Formula, Space group, Case, Functional, Remark, Result, measured
Be3Cd2S3Se2, R3m, -, HSE06, -, cell volume per atom 19.5 Å³/atom, -
fluorite-type BaBr2, Fm-3m, -, HSE06+BSE, -, Eb (lowest direct exciton) 0.635 eV; index of refraction n at a wavelength of 589 nm accounting for electron-hole attraction 1.984, "BaBr2 (Pnma): refractive index = 1.75 (at 589 nm, 298 K)"
B2CaO6Si, R-3, -, TM, doubtful, hole eff. mass (directional harmonic avg.) 2.739 mₑ, -
O3SrZr, R-3, -, r2SCAN, -, cell volume per atom 15.0 Å³/atom, O3SrZr (Pnma): volume = 13.79 Å³/atom (diffraction)
AlB2GaSb4, Pmm2, "(001) in-plane biaxial strain of +3%, no out-of-plane cell relaxation", HSE06, -, calculated Eg 0.45 eV, -
Cs2I6KLa, R3, -, r2SCAN, -, D_calc 3.768 g/cm3; average nearest-neighbor distance ⟨dNN⟩ 3.341 angstrom; unit cell dimension a 9.239 angstrom; mean Cs-site bond distance (CN = 6) 4.030 angstrom, -
Ti4AgZn, P4/mmm, -, PBEsol, -, electronic density of states near the Fermi level (within about 0.2 eV) 0.778 states/eV per atom; Voigt–Reuss–Hill shear modulus 53.85 GPa; VRH-averaged elastic modulus E 141.2 GPa; elastic stiffness constant C11 198.6 GPa; elastic stiffness constant C12 57.71 GPa; elastic stiffness constant C13 115.4 GPa, -
CsKPtC2, P3m1, -, N12, -, cell volume per atom 26.8 Å³/atom, -
Ge4N8PbSi, R3m, -, PBEsol, doubtful: two programs disagree under PBEsol, formation energy per atom 0.08 eV per atom, -
Ag2CoInPd, P3m1, -, PBEsol, -, calculated Eg 0.00 eV, -
MgS2Se2Zn3, R3m, -, r2SCAN, -, formation energy per atom -1.07 eV per atom, -
HgSTe3Zn3, R3m, -, r2SCAN+D3(BJ)-ATM, -, cell volume per atom 27.4 Å³/atom, -
ScZn2Zr, Fm-3m, -, r2SCAN, -, "electronic density of states near the Fermi level (within about 0.2 eV) 0.839 states/eV per atom; ⟨vF⟩ 2.680 10⁵ m/s; Drude ħω_p (rms average over x, y and z) 3.276 eV; directionally averaged resistivity–mean free path product 14.71 10⁻¹⁶ Ω m²", -
NaInRuH6, P312, -, MACE-MPA-0 (machine-learned potential), -, B0 57 GPa, -
IrMgNbRu, F-43m, -, PET-OMAD-S (machine-learned potential), -, formation energy per atom -0.42 eV per atom, -
Sn2Si3Ge3, Cm, -, GFN1-xTB (tight binding), -, Voigt–Reuss–Hill shear modulus 28.52 GPa; VRH-averaged elastic modulus E 75.14 GPa; highest zone-center phonon frequency of the computed cell 362.9 cm-1; ΔE_mix vs. Imm2 SnSi3 and Imm2 SnGe3 -65.08 meV atom⁻¹; Poisson's ratio (Hill) 0.317; Vickers hardness predicted by an empirical model 4.307 GPa, -
CRuTa, P-62m, -, MS0, -, electronic density of states near the Fermi level (within about 0.2 eV) 0.504 states/eV per atom, -
Ni2O6SbSc, R3, (11-20) in-plane biaxial strain of -1.5%, SevenNet-l3i5 (machine-learned potential), not the ground state, cell volume per atom 11.0 Å³/atom, -
Br2Hg, P3m1, -, r2SCAN, -, calculated minimum vertical band gap 2.033 eV, Br2Hg (Cmc21): band gap = 3.5 eV (end member of Hg(BrxI1-x)2)
MgIrRhAl, F-43m, -, PBEsol, -, electronic density of states near the Fermi level (within about 0.2 eV) 0.262 states/eV per atom; ⟨vF⟩ 9.442 10⁵ m/s; Voigt–Reuss–Hill shear modulus 106.8 GPa; VRH-averaged elastic modulus E 269.4 GPa; elastic stiffness constant C11 317.7 GPa; elastic stiffness constant C12 123.1 GPa, -
AlLu, Pm-3m, -, PBEsol, -, B0 73 GPa, -
PdS2Ti, P-6m2, -, PET-OMat-S (machine-learned potential), -, elastic stiffness constant C44 21.88 GPa; Poisson's ratio (Hill) 0.309; vL (polycrystal) 5.008 km/s; S-wave velocity of the polycrystalline material 2.632 km/s; Debye temperature from elastic constants 334.1 K, -
Ga4O8Si, C2/m, (001) in-plane biaxial strain of +3%, PET-OMAD-S (machine-learned potential), -, strain energy Es 18.35 meV atom⁻¹; mean in-plane stress σ∥ (positive = tensile) 9.175 GPa, -
CaNbOsGa, F-43m, -, LAK, doubtful, electron band mass 0.22 mₑ, -
CsNdS2, P6_3/mmc, P = 3 GPa, PBEsol, -, unit cell dimension a 4.067 angstrom; unit-cell edge length c 15.50 angstrom; D_calc 5.104 g/cm3; average nearest-neighbor distance ⟨dNN⟩ 2.917 angstrom; d_min(S–first shell) 2.768 angstrom; longest S–X distance (X = first-shell neighbor) 2.768 angstrom, CsNdS2 (P63/mmc) at ambient pressure: a = 4.205 Å
Cl4F2GeRb2, I4/mmm, -, HSE06, -, electron band mass 0.66 mₑ, -
GaAl4As2Bi3, I-4m2, -, TPSS, -, formation energy per atom -0.02 eV per atom, -
Se3TaTeW, P3m1, shear strain of +1.5% between the [0001] and [1-100] directions, r2SCAN+D3(BJ), -, calculated Eg 0.00 eV, -
AlS4W, Cmmm, -, WC, -, electronic density of states near the Fermi level (within about 0.4 eV) 0.536 states/eV per atom, -
cubic spinel Ge3N4, -, -, r2SCAN+D3(BJ)-ATM, -, cell volume per atom 9.8 Å³/atom, -
BeCu2SiS4, I-42m, +3% biaxial strain in the (100) plane, PBEsol, -, calculated Eg 1.37 eV, -
Sb2Ta, I4/mmm, lattice fixed to that of HfSb2, HSE06, -, electronic density of states near the Fermi level (within about 0.2 eV) 0.491 states/eV per atom, -